{"formula": "GdCuOSe", "sg": "P4/nmm", "case": "+2.25% uniaxial strain along [100], other dimensions held", "xc": "r²SCAN", "largest spin moment on one atom [μB]": 6.913, "energy relative to the unstrained cell [meV/atom]": 4.703, "uniaxial stress, positive in tension [GPa]": 3.933}
{"formula": "MnZrBa2O6", "sg": "Fm-3m", "xc": "SCAN", "remark": "not the ground state", "largest spin moment on one atom [μB]": 2.664}
{"formula": "TlVF3", "sg": "Pm-3m", "xc": "TPSSh", "largest spin moment on one atom [μB]": 2.669}
{"formula": "RbCrTe2", "sg": "R3m", "xc": "HLE16", "largest spin moment on one atom [μB]": 4.018}
{"formula": "VCsI3", "sg": "P63/mmc", "experiment": "ordered moment 1.64 μB (CsNiCl3 type, for V, neutron diffraction)", "xc": "PBEsol", "remark": "not the ground state", "largest spin moment on one atom [μB]": 2.699}
{"formula": "Cu2Ge3O8", "sg": "C2/m", "xc": "HSE06", "remark": "not the ground state; doubtful: two programs disagree under PBEsol", "largest spin moment on one atom [μB]": 0.784}
{"formula": "InRuBa2O6", "sg": "Fm-3m", "case": "+1.5% (111) biaxial strain, out-of-plane dimension fixed", "xc": "r²SCAN", "remark": "not the ground state", "largest spin moment on one atom [μB]": 1.776, "energy relative to the unstrained cell [meV/atom]": 6.862, "mean in-plane stress, positive in tension [GPa]": 5.103}
{"formula": "RhZnF6", "sg": "R-3", "xc": "r²SCAN", "largest spin moment on one atom [μB]": 0.641}
{"formula": "CaMnF6", "sg": "R-3", "case": "-3% uniaxial strain along [0001]", "xc": "TM", "largest spin moment on one atom [μB]": 2.668}
{"formula": "ilmenite-type TiNiO3", "case": "uniaxial strain ∥ [1-100]: +4.5%", "experiment": "unstrained TiNiO3 (trigonal, R-3): ordered moment 2.2 μB (for Ni, 4.2 K)", "xc": "HSE06", "remark": "not the ground state", "largest spin moment on one atom [μB]": 1.741, "energy relative to the unstrained cell [meV/atom]": 15.40, "uniaxial stress, positive in tension [GPa]": 10.87}
{"formula": "ScSbNi2O6", "sg": "R3", "case": "-1% biaxial strain in the (11-20) plane", "experiment": "unstrained ScSbNi2O6 (trigonal corundum-related Ni3TeO6 type, R3): ordered moment 1.87 μB (for Ni, 1.7 K, neutron powder diffraction)", "xc": "r2SCAN+rVV10", "remark": "not the ground state", "largest spin moment on one atom [μB]": 1.675}
{"formula": "tetragonal copper nitroprusside (CuFeC5N6O)", "case": "+1.2% biaxial strain parallel to (001)", "xc": "PBEsol+U", "largest spin moment on one atom [μB]": 0.754}